First-principles data

DFT-PBEsol gives Na2BaNBr (space group P4/mmm) a volume per atom of 25 Å³ per atom.
vdW-DF-C09 predicts that GeBiSbSe4 (space group R3m) has a volume per atom of 25 Å³ per atom.
PW91 predicts that SrPbTi2O6 (space group Fm-3m) has a volume per atom of 12 Å³ per atom.
DFT-PBEsol predicts that chalcopyrite InGaP2 (space group I-42d) (+1.5% (001) biaxial strain) has a volume per atom of 23 Å³ per atom.
MACE-MPA-0 (machine-learned potential) predicts that Mg14CuMnO16 (magnesium copper manganese oxide) (space group P4/mmm) (-1.6% (001) biaxial strain) has a volume per atom of 10 Å³ per atom.
PBE+U gives AgMn2TlO4 (silver manganese thallium oxide) (space group P6_3/mmc) a volume per atom of 14 Å³ per atom.
DFT-PBE predicts that Pt6PbSb (platinum lead antimonide) (space group P4/mmm) (uniaxial strain ∥ [110]: -0.75%) has a volume per atom of 17 Å³ per atom.
DFT (LDA) gives SiGe (space group P3m1) a volume per atom of 21 Å³ per atom.
rigid-ion Morse (force field) gives SrCaO2 (space group R-3m) a volume per atom of 15 Å³ per atom.
Experiment gives YCuAs2 (P4/nmm) a volume of 18.67 Å³/atom (293 K, diffraction). DFT-PBE gives YCuAs2 (yttrium copper arsenide) (space group P4/nmm) a volume per atom of 19 Å³ per atom.
DFT-PBEsol predicts that LaLuAl2O6 (lanthanum lutetium aluminum oxide) (space group P4/mmm) (P = 1.5 GPa) has a volume per atom of 10 Å³ per atom.
Experimentally, ZrSiO4 (I41/amd) at ambient pressure has a volume of 10.94 Å³/atom (diffraction). PET-OMat-S (machine-learned potential) predicts that ZrSiO4 (space group F-43m) (P = 1.5 GPa) has a volume per atom of 23 Å³ per atom.
MACE-MPA-0 (machine-learned potential) gives intermetallic TaCoAl (space group Cmmm) (P = 4.5 GPa) (remark: doubtful: it relaxed to a cell whose proportions differ from the given one's by over 8%) a volume per atom of 14 Å³ per atom.
MACE-MPA-0 (machine-learned potential) predicts that Pb2HfNbO6 (space group P4/mmm) (-0.5% uniaxial strain along [001]) has a volume per atom of 14 Å³ per atom.
PET-OMat-S (machine-learned potential) predicts that InAuSb2 (indium gold antimonide) (space group R3m) has a volume per atom of 33 Å³ per atom.
rSCAN gives Zn3S2Se (space group P3m1) a volume per atom of 21 Å³ per atom.